{"formula": "ordered Sc₂Te₀.₅Se₂.₅", "sg": "Fdd2", "xc": "r²SCAN+rVV10", "K_0 [GPa]": 53}
{"formula": "CuZn₂ScO₄(101̄0) surface", "sg": "P3̄m1", "xc": "r2SCAN", "γ_surf [J m⁻²]": 1.11}
{"formula": "stannite-type Cu₂HgSiTe₄", "xc": "the study of doping limits (r²SCAN+rVV10, against HSE06's band edges)", "n-type doping limit below the CBM [eV]": 0.39, "p-type pinning energy relative to the VBM [eV]": -0.08}
{"formula": "Li₂HgAl₂S₅(001) surface", "sg": "C2", "xc": "r2SCAN", "γ_surf [J m⁻²]": 0.52}
{"formula": "Y₈O₁₀(O₂)F₂", "sg": "Cm", "xc": "r2SCAN", "modulus of rigidity (G) [GPa]": 57, "elastic modulus (E) [GPa]": 152}
{"formula": "Rh6CdIn5", "sg": "Cmmm", "case": "neutral In vacancy", "xc": "r2SCAN", "total magnetic moment change ΔM upon vacancy formation [Bohr magnetons]": 0.00}
{"formula": "Cs₂Au(101̄3) surface", "sg": "P3̄m1", "xc": "r²SCAN+rVV10", "remark": "perhaps lowered by a distortion", "γ_surf [J m⁻²]": 0.17}
{"formula": "MgBeS₂", "sg": "I4̄2d", "xc": "r2SCAN", "remark": "no self-trapped carrier was found", "hole self-trapping energy [eV]": 0.00}
{"formula": "Co₂P (dicobalt phosphide)", "sg": "Fm3̄m", "case": "(111) face", "xc": "RPBE", "DFT (RPBE) adsorption energy for H* [eV]": 0.24, "adsorption energy of OH calculated with the RPBE functional [eV]": 0.28, "RPBE ΔΔE_ads (H − OH) [eV]": -0.04}
{"formula": "RaHfN₂", "sg": "R3̄m", "xc": "HSE06", "computed smallest direct band-gap energy E_g,dir [eV]": 0.67, "bandgap calculated with spin–orbit coupling (SOC) [eV]": 0.07}
{"formula": "Zn7Be24GeTe32", "sg": "R3m", "xc": "r²SCANh", "formation energy [eV per atom]": -0.47}
{"formula": "In₃BO₃", "sg": "P6₃/m", "xc": "r2SCAN", "net magnetization [μ_B/atom]": 0.00}
{"formula": "ScAl3N4", "sg": "P3m1", "xc": "HSE06", "computed bandgap [eV]": 4.64}
{"formula": "FeRuP", "sg": "P6̄2m", "xc": "r2SCAN", "density [g/cm³]": 8.85, "decomposition energy ΔE_d (compound minus competing phases) [meV/atom]": 21, "cohesive energy of the solid [eV per atom]": 5.19, "total density of states (TDOS) at E_F [per eV per atom]": 0.60}
{"formula": "Ba₂OsO₆", "sg": "P3̄m1", "xc": "r2SCAN", "density [g/cm³]": 7.24, "decomposition energy ΔE_d (compound minus competing phases) [meV/atom]": -81, "cohesive energy of the solid [eV per atom]": 5.37}
{"formula": "GeSi₂O₆", "sg": "Pbcn", "xc": "HSE06", "computed smallest direct band-gap energy E_g,dir [eV]": 5.59}
{"formula": "CoPt", "sg": "P63/mmc", "xc": "r2SCAN", "highest magnetic moment on any atom [Bohr magnetons]": 2.25, "saturation magnetisation μ_0M_s [T]": 1.07, "magnitude of the spin polarization at the Fermi level [%]": 54, "ferromagnetic stabilization energy relative to the lowest competing magnetic order [meV per magnetic atom]": 12.4, "experiment": "CoPt (CuAuI type, P4/mmm): ordered moment = 1.6 μB (for Co, ordered); CoPt (L1_0, P4/mmm): saturation magnetisation = 1.01 T (298 K)"}
{"formula": "CsGaAl₂As₂Te₂", "sg": "P4₂/mmc", "xc": "HSE06+D3", "formation energy [eV per atom]": -0.68}
{"formula": "Li2SrHf2N4", "sg": "R-3m", "xc": "r2SCAN", "mean atomic volume [Å^3/atom]": 11.8}
{"formula": "Ir₃PdSn₄", "sg": "P2₁/c", "xc": "LDA", "net magnetization [μ_B/atom]": 0.00}
{"formula": "Zr6C5As2", "sg": "P-3m1", "xc": "r2SCAN", "modulus of rigidity (G) [GPa]": 122, "elastic modulus (E) [GPa]": 302}
{"formula": "Ti₄N₃(201) surface", "sg": "Cmmm", "xc": "r2SCAN", "work function φ [eV]": 3.00}
{"formula": "KTaO₃ (potassium tantalate)", "sg": "Pm3̄m", "xc": "r2SCAN", "formation energy [eV per atom]": -2.93, "experiment": "formation enthalpy = -1408 kJ/mol, or -2.919 eV/atom (perovskite, powder, calorimetry)"}
{"formula": "zinc-blende copper(I) bromide(110) surface", "xc": "r²SCAN+rVV10", "ionisation energy [eV]": 5.22}